Simulation summary

manganese aluminum (MnAl) (space group No. 123), uniaxial strain ∥ [001]: -2.25% by PBEsol+DMFT -> long-time d-shell moment in the paramagnet (maximum over sites) 2.214 μ_B, instantaneous d-shell moment (maximum over sites) 2.727 μ_B
B6As5Sb (space group No. 6), (100) plane strained biaxially by -3% by r2SCAN -> calculated smallest direct gap 1.180 eV
ScPS2Se2 (space group No. 1) by PET-OMat-S (machine-learned potential) -> heat of formation -0.75 eV per atom
barium cuprate (BaCuO2) (space group No. 129) by PBEsol+SOC -> total magnetic moment per atom 0.06 Bohr magnetons per atom
ordered MgMnS1.5Se0.5 (space group No. 8) by r2SCAN -> total magnetic moment per atom 0.00 Bohr magnetons per atom
ordered Hf0.5Zr0.5SnS4 (space group No. 12) by HSE12s -> calculated VBM–CBM gap 1.24 eV
C8H7BrO2 (space group P-1), at 2 GPa by LDA (remark: doubtful) -> hole effective mass (harmonic mean over directions) 2.346 m₀
Ti4FeAu3 (space group No. 123), (110) plane strained biaxially by +1.5% by r2SCAN -> volume per atom 15.9 Å^3/atom
Ga5Al2N7 (space group No. 44), ordered Imm2 structure with 43% unlike-atom pairs by PET-OMAD-S (machine-learned potential) -> heat of formation -0.85 eV per atom
RbK2Tl3I6 (space group No. 12) by HSE06 -> calculated smallest direct gap 3.847 eV, hole effective mass (harmonic mean over directions) 1.201 m₀
TiSTe (space group P3m1), +2.4% biaxial strain in the (0001) plane by r2SCAN -> D(E) averaged from about 0.2 eV below to about 0.2 eV above EF 0.381 states/eV per atom
FeMg6Ge2 (space group P-62m) by LDA -> total magnetic moment per atom 0.16 Bohr magnetons per atom
Cs4BiAsO5 (space group Cm) by r2SCAN -> strong optical absorption onset E_onset at 10 μm⁻¹ 3.078 eV, reflectance at 589 nm 10.54 %, n(589 nm) 1.962, imaginary refractive index (589 nm) 0.000, n(193 nm) 1.883, imaginary refractive index (193 nm) 0.745
TiIrCo4 (space group F-43m) by PBEsol -> lattice parameter along the a axis 6.552 Å, ρ_calc 11.24 g cm⁻³, average nearest-neighbor distance ⟨dNN⟩ 2.447 Å, distance from titanium to the closest atom in its first coordination shell 2.717 Å, maximum first-shell Ti–neighbour separation r_max 2.837 Å
CrZn12 (space group Im-3) by PBEsol (remark: not the ground state) -> lowest optical phonon frequency at Γ (imaginary shown as negative) 52.01 cm-1
Co2Pt7 (space group No. 162), in the Rh2Pt7 lattice by r2SCAN -> total magnetic moment per atom 0.79 Bohr magnetons per atom
PtSn (space group No. 221) by MACE-MPA-0 (machine-learned potential) -> energy difference ΔE with respect to the P63/mmc phase 360.1 meV/atom
Zn7S3Se4 (space group No. 44), (001) plane strained biaxially by +1% by r2SCAN -> hole effective mass (harmonic mean over directions) 0.377 m₀, E_strained − E_unstrained 1.082 meV/atom, ⟨σ∥⟩ (tension positive) 0.854 GPa
Hg3ZnSTe3 (space group R3m), +3.6% shear strain between [11-20] and [0001] by HSE06 -> calculated VBM–CBM gap 0.52 eV
MgZn3Hg2S6 (space group P1) by r2SCAN -> volume per atom 22.0 Å^3/atom
Sr2Pd3CuBi4 (space group No. 115) by SevenNet-0 (machine-learned potential) (remark: without LO-TO splitting) -> highest optical phonon frequency at Γ 149 cm-1
lanthanum disilicate (La2Si2O7) (space group No. 12) by CHGNet 0.3.0 (machine-learned potential) -> volume per atom 15.0 Å^3/atom [expt.: La2Si2O7 (P-1): volume = 13.17 Å³/atom (diffraction)]
orthorhombic strontium molybdate(IV), applied [100]–[001] shear of +2.25% by rev-vdW-DF2 (remark: doubtful) -> D(E) averaged from about 0.2 eV below to about 0.2 eV above EF 0.404 states/eV per atom
Al5As4Bi (space group No. 82) by r2SCAN+D3(BJ) -> volume per atom 24.2 Å^3/atom